DFT results

Crystal; Symmetry; Case; Theory; Atomic volume [Å³ per atom]; measured
Fe₂CoGe; P4/mmm; -; r²SCAN; 12.2; -
RuNi; Pmmn; -; MACE-MPA-0 (machine-learned potential); 12.6; -
HfInSeS; R3m; -; GGA-PBEsol; 22.8; -
InGa3As2Sb2; Amm2; -; PET-MAD-S 1.6 (machine-learned potential); 27.3; -
YZrInAl; P4mm; -; r²SCAN+D3(BJ)-ATM; 22.5; -
ordered Zr₂CS₀.₅Se₀.₅; P6̄m2; -; r²SCAN; 16.0; -
SnGe4Si; P3m1; -; GFN1-xTB (tight binding); 25.1; -
KHg₂AlS₄; I222; P = 1 GPa; HSE; 25.6; -
Ta₂Pd; I4/mcm; -; r²SCAN; 17.3; -
Na₃ClBr₂; P3̄m1; P = 0.5 GPa; r²SCAN; 24.4; -
zinc-blende AlAs; F-43m; +1% biaxial strain in the (111) plane; GGA-PBEsol; 23.3; unstrained AlAs (F-43m): volume 22.67 Å³/atom (diffraction)
TaNb₂Au₆; R3̄m; P = 4 GPa; OFR2; 16.6; -
Ta₄TiC₂N₃; P3m1; -; LDA; 10.6; -
TaIr₂Ga; I4/mmm; -; r²SCAN; 15.0; -
Rh₂Cu₃; R3̄m; (0001) plane strained biaxially by +0.5%; HSE; 12.8; -
RbAgH₂I₄; I222; -; r²SCAN+D3(BJ); 33.3; -
CaRhCu4; F-43m; -; WC; 14.0; -
magnesium boron nitride (Mg₃BN₃); P4/mmm; (001) plane strained biaxially by -2%; LDA; 10.2; unstrained Mg3BN3 (P63/mmc): volume 12.46 Å³/atom (diffraction)
Sc₃Ir₂Zn; P4/mmm; -; HSE; 17.2; -
ordered Zr₀.₅Hf₀.₅NbN₂; P3m1; -; GGA-PBEsol; 11.0; -
Ga3AlP2As2; R3m; -; GFN1-xTB (tight binding); 22.7; -
Sn₂MoS₃Te₃; P3m1; -; optB86b-vdW; 24.9; -
Hf₄AgN₂S; P6̄m2; -; GGA-PBEsol; 14.8; -
PdAg₃Zn₄; P4/mmm; -; GGA-PBEsol; 14.8; -